Calculated properties

Measurements on CdTe (F-43m) find a hole mass of 0.66 m_e (zincblende, 77 K), a shear modulus of 14.2 GPa, a Young's modulus of 37 GPa (zincblende), a C11 of 53.51 GPa (zincblende, 298 K), a C12 of 36.5 GPa (zinc blende) and a C44 of 19.6 GPa (zinc blende). DFT-PBEsol predicts that zinc-blende CdTe has a hole mass (harmonic mean over directions) of 0.136 m_e, a shear modulus (Hill average) of 13.89 GPa, a Young's modulus (Hill average) of 37.48 GPa, an elastic constant C11 of 52.61 GPa, an elastic constant C12 of 35.93 GPa and an elastic constant C44 of 19.55 GPa.

DFT-r2SCAN predicts that zinc-blende BP (F-43m) (+2.4% uniaxial strain along [001], other dimensions held) has a hole mass (harmonic mean over directions) of 0.263 m_e, an energy relative to the unstrained cell of 7.351 meV/atom and a uniaxial stress, positive in tension of 8.453 GPa.

PET-OMat-S (machine-learned potential) gives NbVC2 (P-6m2) an energy of formation of -0.32 eV/atom.

In experiments on Li2Se (Fm-3m) at ambient pressure, the volume is 18.05 Å³/atom (diffraction). r²SCAN+SOC gives antifluorite Li2Se (Fm-3m) (at 8 GPa) a volume of 15.2 Å³/atom.